{"formula": "PbSn2O3", "sg": "P2_1/m", "xc": "DFT-LDA", "remark": "doubtful: it includes the strain energy of another functional's geometry", "formation enthalpy [eV/atom]": -1.46}
{"formula": "LaPd2Sb2", "sg": "P4/nmm", "xc": "DFT-LDA", "formation enthalpy [eV/atom]": -0.91}
{"formula": "Mo3TlTe3", "sg": "P6_3/m", "xc": "DFT (PBE)", "remark": "doubtful: it includes the strain energy of another functional's geometry", "formation enthalpy [eV/atom]": -0.27}
{"formula": "Cu4BiAs2PS4", "sg": "Pm", "xc": "DFT-LDA", "remark": "doubtful: it includes the strain energy of another functional's geometry", "formation enthalpy [eV/atom]": -0.22}
{"formula": "alpha-SnO", "xc": "MACE-MPA-0 (machine-learned potential)", "remark": "doubtful: it includes the strain energy of another functional's geometry", "formation enthalpy [eV/atom]": -1.39, "expt.": "formation enthalpy -285.8 kJ/mol, or -1.481 eV/atom (298 K)"}
{"formula": "NiAs-type MoN", "xc": "PET-MAD-S 1.6 (machine-learned potential)", "formation enthalpy [eV/atom]": -0.29, "expt.": "MoN (phase not stated): formation enthalpy -70 kJ/mol"}
{"formula": "WNb2VO8", "sg": "Pmmm", "xc": "DFT (PBE)", "formation enthalpy [eV/atom]": -2.33}
{"formula": "TaW", "sg": "Cmmm", "xc": "RPBE", "remark": "doubtful: it includes the strain energy of another functional's geometry", "formation enthalpy [eV/atom]": -0.04}
{"formula": "TiVO3", "sg": "R3c", "xc": "DFT (PBE)", "formation enthalpy [eV/atom]": -2.59}
{"formula": "AlIn3C2O2", "sg": "P3m1", "xc": "DFT (PBE)", "remark": "doubtful: it includes the strain energy of another functional's geometry", "formation enthalpy [eV/atom]": -0.23}
{"formula": "SnO2", "sg": "P6_222", "xc": "DFT (PBEsol)", "formation enthalpy [eV/atom]": -1.29, "expt.": "SnO2 (P42/mnm): formation enthalpy -577.6 kJ/mol (298 K)"}
{"formula": "MoSeTe", "sg": "Cm", "xc": "DFT (PBE)", "remark": "doubtful: it includes the strain energy of another functional's geometry", "formation enthalpy [eV/atom]": -0.43}
{"formula": "cristobalite-type GeO2", "sg": "P4_12_12", "xc": "DFT (PBEsol)", "formation enthalpy [eV/atom]": -1.67, "expt.": "GeO2 (hexagonal, P3121): formation enthalpy -551 kJ/mol (298 K)"}
{"formula": "GePtS2Se2", "sg": "P2/m", "case": "two-dimensional (2D) nanosheet, 1L nanosheet", "xc": "rVV10", "formation enthalpy [eV/atom]": -0.26}
{"formula": "InGaSb2", "sg": "P3m1", "xc": "DFT-LDA", "remark": "doubtful: it includes the strain energy of another functional's geometry", "formation enthalpy [eV/atom]": -0.05}
{"formula": "PtIn2", "sg": "Fm-3m", "xc": "DFT (PBEsol)", "formation enthalpy [eV/atom]": -0.48}
{"formula": "CoNiAsSb", "sg": "P3m1", "xc": "DFT (PBE)", "remark": "doubtful: it includes the strain energy of another functional's geometry", "formation enthalpy [eV/atom]": -0.08}
{"formula": "SnGe3Si4C8", "sg": "R3m", "xc": "DFT (PBEsol)", "formation enthalpy [eV/atom]": 0.17}
{"formula": "α-MoSi2", "sg": "I4/mmm", "xc": "r2SCAN meta-GGA", "remark": "doubtful: it includes the strain energy of another functional's geometry", "formation enthalpy [eV/atom]": -0.46, "expt.": "formation enthalpy -132 kJ/mol (298 K, Knudsen effusion)"}
{"formula": "InAl2P3", "sg": "Imm2", "xc": "PET-OMAD-S+D3(BJ) (machine-learned potential)", "formation enthalpy [eV/atom]": -0.39}
{"formula": "MnFeAs", "sg": "P-62m", "xc": "r2SCAN meta-GGA", "remark": "doubtful: it includes the strain energy of another functional's geometry", "formation enthalpy [eV/atom]": -0.23}
{"formula": "Hf3TiSe8", "sg": "C2/m", "case": "sheet, 1 layer", "xc": "r2SCAN+SOC", "remark": "doubtful: it includes the strain energy of another functional's geometry", "formation enthalpy [eV/atom]": -1.46}
{"formula": "In5GaAs6", "sg": "Pm", "xc": "PBEsol+D3(BJ)", "remark": "doubtful: it includes the strain energy of another functional's geometry", "formation enthalpy [eV/atom]": -0.15}
{"formula": "2H-WS2", "xc": "DFT-LDA", "remark": "doubtful: it includes the strain energy of another functional's geometry", "formation enthalpy [eV/atom]": -1.03, "expt.": "formation enthalpy -259.4 kJ/mol (hexagonal, 298 K)"}
{"formula": "Te3CrO12", "sg": "Pmm2", "xc": "DFT (PBE)", "remark": "doubtful", "formation enthalpy [eV/atom]": -0.81}
{"formula": "rock-salt AgCl", "sg": "Fm-3m", "xc": "DFT (PBEsol)", "remark": "doubtful: it includes the strain energy of another functional's geometry", "formation enthalpy [eV/atom]": -0.39, "expt.": "formation enthalpy -127 kJ/mol (298.15 K)"}
{"formula": "YMn6Sn3SiGe2", "sg": "P-6m2", "xc": "MACE-MPA-0 (machine-learned potential)", "formation enthalpy [eV/atom]": -0.26}
{"formula": "MoNi", "sg": "P4/mmm", "xc": "vdW-DF-cx", "remark": "doubtful: it includes the strain energy of another functional's geometry", "formation enthalpy [eV/atom]": -0.01}
{"formula": "TiCrI6", "sg": "R3", "xc": "PBE+D3(BJ)", "formation enthalpy [eV/atom]": -0.93}
{"formula": "Ni7Si4", "sg": "P-6m2", "xc": "MACE-MPA-0 (machine-learned potential)", "formation enthalpy [eV/atom]": -0.47}
{"formula": "Pt4GeSi3", "sg": "Pm", "xc": "DFT (PBEsol)", "formation enthalpy [eV/atom]": -0.67}
{"formula": "Si3C2Ge", "sg": "Imm2", "xc": "DFT-LDA", "remark": "doubtful: it includes the strain energy of another functional's geometry", "formation enthalpy [eV/atom]": 0.09}